DFT results

Q: What does HSE06+D3(BJ) give for 1T-NbTe$_{2}$ (under 2 GPa) (remark: without LO-TO splitting)?
A: The highest Γ-point phonon frequency is 288 cm^-1.
In experiments on NbTe2 (monoclinic distorted 1T, C2/m) at ambient pressure, the highest zone-centre phonon is 254.1 cm⁻¹ (Raman spectroscopy).

Q: What does PET-MAD-S 1.6 (machine-learned potential) give for Au$_{2}$HgGeTe$_{4}$ [I-42m, No. 121] ([100] axis strained by +1%, remaining dimensions unchanged) (remark: without LO-TO splitting)?
A: The highest Γ-point phonon frequency is 198 cm^-1.

Task: estimate the DFT-HSE06 result for rock-salt GaTe [Fm-3m] (+2.25% biaxial strain in the (001) plane) (remark: without LO-TO splitting).
Answer: highest Γ-point phonon frequency 124 cm^-1
When unstrained GaTe (monoclinic layered, C2/m) is measured, the highest zone-centre phonon is 280 cm⁻¹ (300 K, Raman spectroscopy).

Task: estimate the DFT-PBEsol result for ordered In$_{0.25}$Ga$_{0.75}$N [Pmm2, No. 25] (remark: without LO-TO splitting).
Answer: highest Γ-point phonon frequency 667 cm^-1